Computed values

When unstrained NiB (Cmcm) is measured, the volume is 8.02 Å³/atom (diffraction). According to HISS, CrB-type NiB (uniaxial [010] strain of -1.5%) has a volume per atom of 7.7 Å³/atom. At the PBEsol level, GaNaS2 (space group #122) shows a volume per atom of 22.5 Å³/atom. Measurements on AlAg (R-3m) find a volume of 17.18 Å³/atom (diffraction). According to EAM (force field), AlAg (space group #129) has a volume per atom of 17.4 Å³/atom. In the lab, unstrained Ag (Fm-3m) shows a volume of 17.06 Å³/atom (diffraction). At the WC level, fcc Ag (uniaxial [110] strain of +1%) shows a volume per atom of 16.9 Å³/atom.